Calculated properties

Calculations on Pt$_2$B [Pnnm] with DFT-HSE06 yield an average volume per atom of 12.9 Å3/atom. With SevenNet-0 (machine-learned potential), we obtain for Hg$_5$Mg$_2$Se$_2$Te$_5$ [R3m] an average volume per atom of 34.1 Å3/atom. With SevenNet-l3i5 (machine-learned potential), we obtain for Sr2AsCl [R-3m] an average volume per atom of 31.9 Å3/atom. With vdW-DF-C09, we obtain for Au2SiS3 [Cc] an average volume per atom of 19.8 Å3/atom. With DFT-r2SCAN, we obtain for AgCu$_2$ [Fd$\bar{3}$m] an average volume per atom of 13.5 Å3/atom. With MS0, we obtain for AlNbO$_4$ (aluminum niobate) [P2/c] an average volume per atom of 10.0 Å3/atom. Calculations on MgBaOPo [P6$_3$mc] (+2% biaxial strain in the (0001) plane) with DFT-r2SCAN yield an average volume per atom of 29.3 Å3/atom. With HSE03, we obtain for MnNb$_5$ [P4/mmm] an average volume per atom of 16.6 Å3/atom. Calculations on WC-type HfS [P-6m2] (-1.2% biaxial strain in the (11-20) plane) with DFT-PBEsol yield an average volume per atom of 16.4 Å3/atom. Experimentally, RhNb3 (Pm-3n) has a volume of 16.73 Å³/atom (diffraction). Calculations on A15 RhNb$_3$ with HSE03+SOC yield an average volume per atom of 16.9 Å3/atom. With DFT-r2SCAN, we obtain for BeHg3S4 [I-42m] an average volume per atom of 22.4 Å3/atom. Calculations on Ta6O [C2/m] (-1.2% biaxial strain in the (001) plane) with DFT-r2SCAN yield an average volume per atom of 16.1 Å3/atom.